DFT results

Compound	Space group	Functional	Cell volume per atom [Å³ per atom]	measured
Ruddlesden–Popper Sr3Sn2O7	Cmc21	r2SCAN	14.2	Sr3Sn2O7 (Cmcm): volume 14.12 Å³/atom (diffraction)
PbSnO4	P21212	r²SCAN+rVV10	12.7	-